AuAgIn4 in P4/mmm, #123 by HISS => atomic volume 23.7 Å^3/atom
Ca2Pt3Ag in R-3m, #166 by mBEEF => atomic volume 19.0 Å^3/atom
Ge5S2Se2Te in R3m by r2SCAN meta-GGA => atomic volume 23.6 Å^3/atom
Ga4SeTe5 in R-3m, #166 by vdW-DF3-opt1 (remark: doubtful: it relaxed to a cell whose proportions differ from the given one's by over 8%) => atomic volume 25.2 Å^3/atom
TiNbGeC in P-6m2 by GGA-PBEsol => atomic volume 13.5 Å^3/atom
Zn5S2SeTe2 in R3m, #160 by DFT-LDA => atomic volume 22.7 Å^3/atom
Mg4O3F2 in C2/m by GGA-PBEsol => atomic volume 10.4 Å^3/atom
Au4InSn3 in Pmm2 by DFT-LDA => atomic volume 21.9 Å^3/atom
CuInTe2 in I-42d, #122 by BEEF-vdW => atomic volume 32.2 Å^3/atom; vs measured: volume = 29.33 Å³/atom (diffraction)
Cd2SSe in Pmn21 by r2SCAN meta-GGA => atomic volume 27.0 Å^3/atom
NbCu2Al in P4mm, #99 by r2SCAN meta-GGA => atomic volume 13.9 Å^3/atom
PtPdS4 in P21/c, #14 by r²SCAN+rVV10 => atomic volume 19.6 Å^3/atom
wurtzite InAs in P63mc, #186 by LAK => atomic volume 30.0 Å^3/atom; vs measured: InAs (F-43m): volume = 27.79 Å³/atom (diffraction)
Fe4TiSi3 in P4/mmm, #123 by GGA-PBEsol => atomic volume 10.7 Å^3/atom
LiGaO2 in R-3m, #166 by r²SCAN-L => atomic volume 10.8 Å^3/atom; vs measured: LiGaO2 (Pna21): volume = 10.75 Å³/atom (diffraction)
In4NSbPAs in Cm, #8 by HSE06 hybrid DFT => atomic volume 25.2 Å^3/atom
Mn2CoGe in F-43m, #216 by GGA-PBEsol (remark: doubtful) => atomic volume 11.3 Å^3/atom
Hf4ZrTiSn2 in I4/mmm, #139 by GAM => atomic volume 21.3 Å^3/atom
chalcopyrite CdGeAs2 in I-42d, #122 by rSCAN => atomic volume 25.2 Å^3/atom
CaY2SnO6 in R3, #146, +3% biaxial strain in the (10-10) plane by DFT-LDA => atomic volume 13.9 Å^3/atom
In3BN2P2 in P-4m2, #115, +0.75% biaxial strain in the (001) plane by r²SCAN+SOC => atomic volume 16.9 Å^3/atom
MgMoO4 in I41/amd by r²SCAN+rVV10 => atomic volume 12.4 Å^3/atom; vs measured: MgMoO4 (C2/m): volume = 13.23 Å³/atom (293 K, diffraction)
Ba2V2Se2OF2 in I4/mmm, #139 by GGA-PBEsol (remark: not the ground state; doubtful: it relaxed to a cell whose proportions differ from the given one's by over 8%) => atomic volume 17.8 Å^3/atom
FeSi-type RuSi in P213, #198, -3% biaxial strain in the (111) plane by PET-MAD-S 1.6 (machine-learned potential) => atomic volume 12.6 Å^3/atom
Nb5In in P4/mmm by r2SCAN meta-GGA => atomic volume 18.6 Å^3/atom
LuAuSi in P63mc, #186 by AM05 => atomic volume 18.6 Å^3/atom; vs measured: LuAuSi (P-6m2): volume = 18.79 Å³/atom (diffraction)
AlInGaAsP2 in C2221, #20 by DFT-LDA => atomic volume 22.2 Å^3/atom
Cu3Sn in Pm-3m, #221 by r²SCAN+D3(BJ) => atomic volume 13.8 Å^3/atom; vs measured: Cu3Sn (Cmcm): volume = 14.29 Å³/atom (293 K, diffraction)
CdHgZn2S4 in P-42m, #111 by Stillinger-Weber (force field) => atomic volume 22.2 Å^3/atom
Cu3SbTe4 in I-42m by DFT-LDA => atomic volume 26.5 Å^3/atom
Ba2NiGe in Cm by HSE06 hybrid DFT => atomic volume 36.9 Å^3/atom
TaRhCu2 in I4/mmm by r2SCAN meta-GGA => atomic volume 13.6 Å^3/atom